Q: What does SevenNet-l3i5 (machine-learned potential) give for CdCo2P2 (space group I4/mmm) (remark: without LO-TO splitting)?
A: The top zone-centre optical mode is 390 1/cm.

Task: estimate the r2SCAN result for Hf3O8Ti (space group C2/m, No. 12) (remark: without LO-TO splitting).
Answer: top zone-centre optical mode 806 1/cm

Q: What does HSE06 give for CoIrNb (space group P6_3/mmc, No. 194) (under 12 GPa) (remark: without LO-TO splitting)?
A: The top zone-centre optical mode is 267 1/cm.

Task: estimate the SevenNet-l3i5 (machine-learned potential) result for AsBiK4Na2 (space group P-6m2, No. 187) (remark: without LO-TO splitting).
Answer: top zone-centre optical mode 161 1/cm

Q: What does LDA give for IrLiSe2 (space group P-3m1, No. 164) (remark: without LO-TO splitting)?
A: The top zone-centre optical mode is 340 1/cm.

Task: estimate the PBEsol result for BaCdOTe (space group P6_3mc, No. 186) (remark: without LO-TO splitting).
Answer: top zone-centre optical mode 487 1/cm

Task: estimate the r2SCAN result for MgAl2GeN4 (space group I-42m) (remark: without LO-TO splitting).
Answer: top zone-centre optical mode 736 1/cm

Q: What does PBEsol give for Cu2HfS3 (space group P21/m) (remark: without LO-TO splitting)?
A: The top zone-centre optical mode is 405 1/cm.

Task: estimate the PET-OMat-S (machine-learned potential) result for Cr3Sb8W (space group P422, No. 89) (remark: without LO-TO splitting).
Answer: top zone-centre optical mode 258 1/cm

Task: estimate the HSE06 result for Cd4Ge3SiSr4 (space group I4mm, No. 107) (remark: without LO-TO splitting).
Answer: top zone-centre optical mode 215 1/cm

Q: What does PBEsol give for Fr2AsCl5 (space group I4mm) (+1.5% biaxial strain in the (001) plane) (remark: without LO-TO splitting)?
A: The top zone-centre optical mode is 361 1/cm.

Q: What does vdW-DF give for zinc-blende CoN (under 6 GPa) (remark: without LO-TO splitting)?
A: The top zone-centre optical mode is 594 1/cm.

Q: What does HSE06 give for InSc2Zn (space group P4/mmm, No. 123) (remark: without LO-TO splitting)?
A: The top zone-centre optical mode is 227 1/cm.

Task: estimate the r2SCAN result for GaIn5Rh4Ru2 (space group I4mm, No. 107) (remark: without LO-TO splitting).
Answer: top zone-centre optical mode 233 1/cm

Task: estimate the r2SCAN result for CaO6Sc2Zr (space group R3, No. 146) (+2.4% [11-20]/[0001] shear strain) (remark: without LO-TO splitting).
Answer: top zone-centre optical mode 661 1/cm

Q: What does PBEsol give for HfLiPbRh (space group F-43m, No. 216) (remark: without LO-TO splitting)?
A: The top zone-centre optical mode is 370 1/cm.

Q: What does PET-OMAD-S (machine-learned potential) give for Au6In3Nb2Ta (space group Cmmm, No. 65) (remark: without LO-TO splitting)?
A: The top zone-centre optical mode is 187 1/cm.

Task: estimate the r2SCAN result for Ga2InP2Sb (space group Imm2, No. 44) (ε_[010] = -2.25%, uniaxial) (remark: without LO-TO splitting).
Answer: top zone-centre optical mode 343 1/cm

Q: What does SevenNet-0 (machine-learned potential) give for Ge3Si3Sn2 (space group Pm, No. 6) (remark: without LO-TO splitting)?
A: The top zone-centre optical mode is 341 1/cm.

Q: What does HSE06+D3 give for Mg2S2Sc2Se3 (space group P-3m1, No. 164) (lattice fixed to that of Mg2Ga2S2Se3) (remark: without LO-TO splitting)?
A: The top zone-centre optical mode is 508 1/cm.

Task: estimate the r2SCAN result for AgSe3SrY (space group Cmcm, No. 63) (remark: without LO-TO splitting).
Answer: top zone-centre optical mode 191 1/cm

Q: What does PBEsol give for MgSe2Te2Zn3 (space group Pm, No. 6) (lattice fixed to that of CdZn3Se2Te2) (remark: without LO-TO splitting)?
A: The top zone-centre optical mode is 274 1/cm.

Task: estimate the PET-MAD-S 1.6 (machine-learned potential) result for Bi2O6Sr (space group P-31m, No. 162) (ε_biax = +4.5% in the (10-10) plane, all other strains zero) (remark: without LO-TO splitting).
Answer: top zone-centre optical mode 534 1/cm

Q: What does r2SCAN give for LiAg3I4 (space group I-42m) (+3% biaxial strain in the (001) plane) (remark: without LO-TO splitting)?
A: The top zone-centre optical mode is 264 1/cm.

Q: What does PBEsol give for AgCo2Al3 (space group P4/mmm) (remark: without LO-TO splitting)?
A: The top zone-centre optical mode is 375 1/cm.

Q: What does rVV10 give for AlInP2 (space group I-42d, No. 122) (ε_biax = +3% in the (001) plane, all other strains zero) (remark: without LO-TO splitting)?
A: The top zone-centre optical mode is 385 1/cm.

Experimentally, GeO2 (rutile-type, P42/mnm) has a highest zone-centre phonon of 873 cm⁻¹ (300 K, micro-Raman spectroscopy).
Task: estimate the r2SCAN result for GeO2 (space group I4_1/amd, No. 141) (remark: without LO-TO splitting).
Answer: top zone-centre optical mode 831 1/cm

Task: estimate the r2SCAN result for Fe2O5 (space group C2/m) (on the lattice of Ru2O5) (remark: without LO-TO splitting).
Answer: top zone-centre optical mode 656 1/cm

Task: estimate the HSEsol result for moncheite (PtTe2) (+1.5% [1-100]/[11-20] shear strain) (remark: without LO-TO splitting).
Answer: top zone-centre optical mode 183 1/cm

Task: estimate the r2SCAN result for Ag2Pt5 (space group I4/mmm, No. 139) (lattice fixed to that of Ag2Ru5) (remark: without LO-TO splitting).
Answer: top zone-centre optical mode 222 1/cm

Q: What does MACE-MPA-0+D3(BJ) (machine-learned potential) give for Al4BrClI2Se4 (space group P1, No. 1) (lattice fixed to that of Al4Te4BrClI2) (remark: without LO-TO splitting)?
A: The top zone-centre optical mode is 491 1/cm.

Q: What does HSE06 give for rock-salt HfN (space group Fm-3m) (remark: without LO-TO splitting)?
A: The top zone-centre optical mode is 508 1/cm.